DFT results

Crystal, Space group, expt., Functional, Result
tetragonal Cs2RbH3, I4/mmm, -, r2SCAN+rVV10, electron effective mass 0.54 m_0
orthorhombic CsSr2GaO4, Cmcm, -, DFT-r2SCAN, electron effective mass 0.46 m_0
CsNaThO3, P21/m, -, DFT-r2SCAN, volume 21.5 Å³/atom
orthorhombic Li2SrAsH, Cmcm, -, DFT-r2SCAN, energy spacing of the two uppermost valence bands 0.00 eV
orthorhombic CrUO4, Pbcn, volume = 12.09 Å³/atom (diffraction), r2SCAN+U, volume 12.2 Å³/atom
monoclinic LiPdF4, P2_1/c, -, r2SCAN shifted to the HSE06 gap, RI at 589 nm (almost normal to the bc plane) 1.85; refractive index for 589 nm light polarised parallel to the b-axis 1.95; refractive index at 589 nm at 5° to the c axis 2.04
orthorhombic LiMg2TcN4, Pmn2_1, -, r2SCAN + SOC, valence-band spin splitting Δv 0.00 meV; magnitude of the conduction-band spin splitting 0.00 meV
Fe5Ni, P4/mmm, -, DFT-r2SCAN, "CIE 1976 lightness 80; CIELAB a* (+ red, − green) 1; CIE 1976 b* coordinate 1; C* 1"
orthorhombic CoRh4Ga3, Pmmm, -, DFT-r2SCAN, net spin moment 0.00 μB per atom
orthorhombic Mn2RhAu, Pmmm, -, DFT-r2SCAN, abs(m_spin) on Mn (SOC) 4.00 μ_B
tetragonal YSc2ZrO, P4/mmm, -, DFT-r2SCAN, bulk elastic modulus 78 GPa
tetragonal Sr2Ag3AlGe4, P-4m2, -, DFT-r2SCAN, absorption cross section per unit volume of a small sphere in water from 400 to 700 nm 16 μm²/μm³; absorption cross section per unit volume of a small sphere in water from 700 to 1350 nm 7.0 μm²/μm³